Simulation summary

Formula, Symmetry, System, Theory, Remark, Result, experiment
cubic ZrH2, -, -, DFT (LDA), -, density of electronic states g(E) within roughly 0.2 eV on either side of the Fermi level 0.473 states/eV per atom; mean Fermi velocity ⟨vF⟩ 2.552 10⁵ m/s, -
CuPt-ordered InAs0.5Sb0.5, -, "(10-10) biaxial strain, ε = +0.75%", DFT-PBEsol, doubtful, density of electronic states g(E) within roughly 0.2 eV on either side of the Fermi level 0.036 states/eV per atom, -
sodium iron oxide (NaFeO2), C2/m, "(001) biaxial strain, ε = +1.5%", DFT-PBE, -, distance from O to its farthest first-shell neighbor 2.124 angstrom; out-of-plane strain ε⊥ for the (001) orientation -0.800 %, -
cesium chromium chloride (Cs2CrCl4), I4/mmm, "(001) plane strained biaxially by +2%, remaining dimensions unchanged", DFT-PBEsol, -, calculated bandgap energy 0.00 eV, -
tantalum vanadium oxide (TaVO4), Cmmm, magnetic moments reversed on every other (010) plane, DFT-PBE, -, crystallographic density Dx 7.242 g cm⁻³; mean distance to the closest neighbouring atom 2.002 angstrom, -
AuGaTe2, P-3m1, -, optB88-vdW, -, formation energy -0.05 eV atom⁻¹, -
rutile GeO2, P42/mnm, -, DFT-r2SCAN, -, Voigt–Reuss–Hill shear modulus 148.6 GPa; E_Hill 372.4 GPa; elastic constant C11 327.9 GPa; elastic constant C12 185.5 GPa; elastic constant C13 179.2 GPa, "shear modulus = 150 GPa (tetragonal, isotropic average), Young's modulus = 378 GPa (tetragonal), C11 = 337.2 GPa (single crystal, ultrasonics), C12 = 188.2 GPa (rutile structure, 298 K), C13 = 187.4 GPa (single crystal, ultrasonics)"
thulium nickel silicide (TmNi2Si2), I4/mmm, -, SCAN, -, magnetic moment per atom 0.36 μB per atom, -
BaCoSO, Cmcm, magnetic moments reversed on every other (001) plane, DFT-PBEsol, -, magnetic moment per atom 0.00 μB per atom, -
rock-salt NbN, -, -, DFT-PBE, -, formation energy -1.20 eV atom⁻¹, NbN (hexagonal): formation enthalpy = -55.9 kcal/mol (298 K)
ordered Ge0.5Si0.5O2, Pmn21, "(001) plane strained biaxially by +2.4%, remaining dimensions unchanged", DFT-PBEsol, -, mean distance to the closest neighbouring atom 1.840 angstrom; shortest bond length from Ge to its first coordination sphere 1.871 angstrom; distance from Ge to its farthest first-shell neighbor 1.981 angstrom, -
HgZnSeTe, P3m1, -, DFT-r2SCAN, -, calculated bandgap energy 0.00 eV, -
NaNiMnO4, Imma, -, DFT-r2SCAN, -, "calculated E_CBM − E_VBM over the mesh k-points only (may exceed the true Eg, taken as 0 if below 0.1 eV) 0.11 eV", -
eta-AuSn4, Ccce, -, PBEsol+D3, -, density of electronic states g(E) within roughly 0.2 eV on either side of the Fermi level 0.441 states/eV per atom, -
lithium lanthanum cadmium phosphide (LiLaCdP2), Pmmm, -, PET-OMat-S (machine-learned potential), -, lowest q = 0 optical phonon frequency ν_opt (minus sign if imaginary) 49.55 cm⁻¹, -
NaCu2 intermetallic, P6/mmm, -, DFT-r2SCAN, -, cell volume per atom 14.9 Å^3/atom, -
magnesium cadmium zinc oxide (Mg2CdZn3O6), Pmmm, "(001) biaxial strain, ε = +0.8%", PBE0@PBE, -, calculated minimum vertical band gap 3.701 eV, -
RuNi2Al6 intermetallic, P-3m1, -, DFT (LDA), -, density of electronic states g(E) within roughly 0.2 eV on either side of the Fermi level 0.488 states/eV per atom; Voigt–Reuss–Hill shear modulus 49.43 GPa; E_Hill 131.0 GPa; elastic constant C11 188.5 GPa; elastic constant C12 86.05 GPa; elastic constant C13 95.74 GPa, -
BaCuTeF, P4/nmm, -, DFT (LDA), doubtful, average ε∞ 7.439; directionally averaged long-wavelength refractive index 2.728, -
platinum nickel germanide (PtNiGe3), P3m1, -, DFT-PBEsol, -, cell volume per atom 16.1 Å^3/atom, -
ZnGeN2, P3m1, -, DFT-PBEsol, -, cell volume per atom 11.5 Å^3/atom, ZnGeN2 (Pna21): volume = 11.40 Å³/atom (diffraction)
PbSnSeTe, R3m, -, WC, -, formation energy -0.46 eV atom⁻¹, -
NbW2MoSe8, Pmm2, -1.5% biaxial strain in the (010) plane, PBE+D3(BJ), -, unit-cell parameter a 3.267 angstrom; length of lattice vector b 12.71 angstrom; cell parameter along the c axis 5.661 angstrom; crystallographic density Dx 8.391 g cm⁻³; mean distance to the closest neighbouring atom 2.532 angstrom; shortest bond length from Mo to its first coordination sphere 2.527 angstrom, -
scandium aluminum oxide (ScAl3O6), Cm, -, MACE-MPA-0 (machine-learned potential), without LO-TO splitting, highest-frequency Γ mode without LO–TO splitting 792 cm⁻¹, -